First-principles data

[HSE06, without spin-orbit coupling] PrSeBr (P21/c) (remark: 4f levels left out): computed band gap in the photodiode = 2.97 eV
[HSE06 with independent particles, at long wavelengths] Cu2MgIn2S5 (C2), wavelength: 248: long-wave refractive index by independent particles on HSE06's bands = 2.37, long-wave birefringence by independent particles on HSE06's bands = 0.018
[r²SCAN] LaTeCl (P4/nmm): density = 5.79 g/cm³, energy above competing phases = -13 meV/atom, cohesive energy = 4.81 eV/atom
[HSE] SrHfP2 (R-3m): density = 6.01 g/cm³, energy above competing phases = -44 meV/atom
[r²SCAN] Ca9Bi3N2 (P-3m1), (11-20) face: work function = 2.83 eV
[r²SCAN+rVV10] MgCdSn2P4 (I-4), (102) face: surface energy = 0.90 J/m²
[vdW-DF3-opt2] ZrTe2 (P-3m1): formation energy = -0.89 eV per atom [experimental value: formation enthalpy -294.1 kJ/mol (powder, 298.15 K, fluorine combustion calorimetry)]
[r²SCAN] Ag5Au4Zn2 (P-1), (1-12) face: surface energy = 0.90 J/m²
[r²SCAN+rVV10] SnH6S2Cl6 (P321): formation energy = -0.67 eV per atom
[r²SCAN] SrCaTl (Pnma), (101) face: work function = 2.82 eV
[r²SCAN0] alpha-HfF4: computed band gap = 9.57 eV
[r²SCAN] Ba2Mg3F10 (C2/m): lattice thermal conductivity in its best direction at 300 K by the Boltzmann equation in r2SCAN = 1.85 W/(m K)
[r²SCAN] In2SnTe (I-42d): electronic permittivity by r2SCAN = 16.49
[phonons alone in r²SCAN, at 300 K] Th5C (R-3m): mean free path of electrons at 300 K in r2SCAN = 3.0 nm
[the Boltzmann equation for a metal (r²SCAN, scaled by Ziman's formula, with PBEsol's spin-orbit correction)] AuCu3-type YPt3: phonon-limited resistivity at 77 K by Ziman's formula in r2SCAN, with any correction for spin-orbit coupling = 3.48 μΩ cm
[an optimally tuned hybrid (PBE-based)] 2H-SiC: computed excess of the least direct gap over the band gap, by the optimally tuned hybrid = 1.90 eV, tuned share of exact exchange at short range = 24.9 %, spread of the Wannier function that it's tuned on = 2.05 Å²
[AMSET without the carriers' screening of phonons (r²SCAN's bands fitted to HSE06's, with spin-orbit coupling)] AgCuCdSiTe4 (I-4): share of polar phonons in the pure crystal's scattering of holes at 600 K = 91 %, ratio of the best axis's peak power factor with holes at 600 K by AMSET to the worst axis's at that doping = 1.1, peak power factor with holes at 600 K by AMSET along the best axis = 20.2 μW/(cm K²), conductivity with 10¹⁹ holes per cm³ at 600 K by AMSET = 78 S/cm, mobility with 10¹⁹ holes per cm³ at 600 K by AMSET = 49 cm²/(V s)
[G0W0 from PBEsol] FeZn3 (Pm-3m): lifetime of electrons at 2 eV by G0W0 from PBEsol = 4.2 fs, inelastic mean free path of electrons at 2 eV by G0W0 from PBEsol = 3.8 nm, inelastic mean free path of electrons at 5 eV by G0W0 from PBEsol = 2.3 nm, lifetime of holes at 2 eV by G0W0 from PBEsol = 3.3 fs, inelastic mean free path of holes at 2 eV by G0W0 from PBEsol = 1.1 nm, ratio of majority to minority electrons' paths at 2 eV by G0W0 from PBEsol = 3.7
[r²SCAN] 211 MAX phase Hf2AlC, (10-10) face: work function = 3.89 eV
[r²SCAN] SbO2(OH) (P21/c): density = 5.00 g/cm³, energy above competing phases = 7 meV/atom, cohesive energy = 3.98 eV/atom
[r²SCAN] spinel MgMn2O4 (I4_1/amd): shear modulus = 59 GPa, Young's modulus = 156 GPa
[r²SCAN] Ta2PtBe2 (P4/mbm), (101) surface: work function = 4.06 eV
[the bands' velocities (r²SCAN, with PBEsol's spin-orbit correction)] HfTi3N2 (Amm2): plasma energy in r2SCAN, with any correction for spin-orbit coupling = 3.76 eV
[HSE] Cs2ReF7 (C2/c): computed band gap = 3.61 eV